At the MACE-MPA-0 (machine-learned potential) level, Nb1 O6 Pb1 Sr2 (P4/mmm, tetragonal) shows a volume of 15 Å³/atom.
According to PBE+U, B1 C4 Eu4 (Pbam, orthorhombic) has a net moment of 3.3 μB/atom.
At the HSEsol level, rock-salt GeSe (Fm3̄m, cubic) (remark: doubtful: the step to a band edge, which was taken from another method's bands, may not hold here) shows a computed band gap of 0.0 eV. Measurements on GeSe (orthorhombic, Pnma) find a band gap of 1.16 eV.
At the EAM (force field) level, Co2 Mo1 (Fd3̄m, cubic) (+1.2% (001) biaxial strain) shows an energy relative to the unstrained cell of 2.601 meV/atom and a mean in-plane stress, positive in tension of 2.625 GPa.
According to EAM (force field), Co11Pd3 (P3m1) (remark: without LO-TO splitting) has a top optical phonon of 309 cm-1.
At the PW91 level, BaSrRu2O6 (Amm2) (remark: doubtful: it includes the strain energy of another functional's geometry) shows an energy of formation of -1.8 eV/atom.
At the PET-OMat-S (machine-learned potential) level, ordered Si₀.₅Ge₀.₅ (Pmm2, orthorhombic) shows a volume of 22 Å³/atom.
According to DFT-r2SCAN, rutile CoF₂ has a shear modulus (Hill average) of 36.42 GPa, a Young's modulus (Hill average) of 99.21 GPa, a largest spin moment on one atom of 2.742 μB, a Poisson's ratio (Hill average) of 0.362 and a longitudinal speed of sound in a polycrystal of 6.012 km/s. Measurements on it find a shear modulus of 39.22 GPa (rutile, 298 K, Hill average from single-crystal elastic constants, resonance), an ordered moment of 2.57 μB (rutile, powder, for Co, neutron diffraction), a Poisson's ratio of 0.347 (rutile, 298 K, Hill average from single-crystal elastic constants, ultrasonic pulse) and a longitudinal speed of sound of 5.916 km/s (rutile, 298 K, isotropic Hill average from single-crystal elastic constants, ultrasonic pulse).
At the DFT-PBEsol level, Fe2 Ni3 Pd2 Pt1 (Pmm2, orthorhombic) shows a net moment of 1.2 μB/atom.
At the DFT-PBEsol level, ordered Ba₀.₂₅Ca₀.₇₅O (C2/m, monoclinic) shows a density of 4.294 g/cm³, a mean distance to the nearest neighbour of 2.381 Å, a lattice constant a of 11.65 Å, a lattice constant b of 3.496 Å, a lattice constant c of 6.202 Å and a β of the conventional cell of 100.2 °.
At the PBE+D3(BJ) level, Mo3 Se5 Ta1 Te3 (Pm, monoclinic) shows a density of 7.961 g/cm³, a mean distance to the nearest neighbour of 2.586 Å, a lattice constant a of 5.878 Å, a lattice constant b of 3.388 Å, a lattice constant c of 13.06 Å and a β of the conventional cell of 90.00 °.
At the AM05 level, W2MoCrN4 (P-3m1) (-1% uniaxial strain along [0001]) (remark: doubtful: the average over energy may be far from the value at the Fermi level itself, and can even change the other way) shows a density of states within about 0.2 eV of the Fermi level of 0.471 states/eV per atom.
According to DFT-r2SCAN, C1 N4 Ta4 V1 (Cm, monoclinic) (+1.5% uniaxial strain parallel to [001]) has a volume of 11 Å³/atom.
At the DFT-PBE level, cubic BaBiO3 (Fm-3m) shows a density of states within about 0.2 eV of the Fermi level of 0.110 states/eV per atom.
According to RPBE, Ag3IBr2 (P-3m1) has a volume of 29 Å³/atom.
At the DFT-PBEsol level, Cu3 Ti2 W1 (P3m1, trigonal) (pressure: 15 GPa) shows a density of states within about 0.2 eV of the Fermi level of 0.951 states/eV per atom.
At the DFT (LDA) level, HfCrC2 (R-3m) (remark: doubtful) shows an energy of formation of -0.4 eV/atom.
At the DFT-PBE level, CoZr3Ni2Si3 (P3m1) (-1% biaxial strain in the (0001) plane) shows a lattice constant a of 3.924 Å, a lattice constant c of 11.23 Å, a density of 5.922 g/cm³, a mean distance to the nearest neighbour of 2.461 Å, a shortest distance from Si to its first shell of neighbours of 2.397 Å and a longest distance from Si to its first shell of neighbours of 2.903 Å.
According to PBE+D3(BJ), Bi3 In1 Te3 (R3m, rhombohedral) (+2% (0001) biaxial strain) has a volume of 33 Å³/atom.
At the DFT (LDA) level, Mo2 O8 Sc1 Tl1 (P3̄m1, trigonal) (+2.4% uniaxial strain parallel to [0001]) (remark: doubtful) shows a mean electron mass of 1.29 m_e.
According to DFT-PBE, TiMoC (P3m1) (+1% uniaxial strain along [0001]) has a density of states within about 0.2 eV of the Fermi level of 0.590 states/eV per atom, a mean Fermi velocity of 1.922 10⁵ m/s, an energy relative to the unstrained cell of 0.992 meV/atom and a uniaxial stress, positive in tension of 3.460 GPa.
At the PBE+U level, O7 Rb6 V2 (P2₁/c, monoclinic) shows a volume of 22 Å³/atom.
At the DFT-PBEsol level, ordered Ge₀.₅Si₂.₅N₄ (I4̄, tetragonal) shows a lowest optical phonon at the zone centre (negative if imaginary) of 217.5 cm⁻¹, a mean electronic relative permittivity of 4.880, a long-wavelength refractive index (mean over directions) of 2.209 and a birefringence (extraordinary less ordinary index) of 0.000.
At the HSE06@PBE level, a two-dimensional (2D) nanosheet of Mo1 S1 Se1 shows a computed smallest direct gap of 2.269 eV.